formula  space group  case  method  remark  result  lab value
TiZrGe4O12  C2  -  r²SCAN  -  computed largest energy gap near the Fermi level 3.965 eV; computed occupied-unoccupied gap 3.965 eV  -
NbCs2Br2I4  I4/mmm  V_{Cs}^{×}, 36-site supercell  r²SCAN  -  mean radial shift ⟨Δr⟩ of the defect's first neighbours (negative if inward) 0.008 Å; maximum host-atom displacement 0.080 Å  -
columbite-type SnO2  -  -  OFR2  -  computed energy band gap 1.47 eV  SnO2 (Pbcn): band gap = 3.74 eV (film, optical transmission)
Pb5S2Se3  C2/m  Cu_{i}^{×}, 30-atom cell, chemical potentials of the pure elements  r²SCAN  -  defect formation enthalpy ΔHf 1.59 eV  -
InScRb2Cl6  R-3  H_{i}^{×}, 30-site supercell  AM05  -  total spin magnetic moment of the cell 1 μB; maximum local spin moment 0.348 μB  -
Sr2NbO4  I4/mmm  (100) surface, 10.0 Å film  LDA  doubtful: it includes the strain energy of another functional's geometry  specific surface energy 1.18 J/m²  -
AgCNS  C2/c  -  AM05  doubtful: it includes the strain energy of another functional's geometry  enthalpy of formation 0.30 eV atom⁻¹  formation enthalpy = 21 kcal/mol
PdTi  -  (010) film, with a thickness of about 11 Å, orientation given in the ordered crystal's own axes  HISS  -  density of electronic states g(E) within roughly 0.2 eV on either side of the Fermi level 0.665 states/eV per atom  -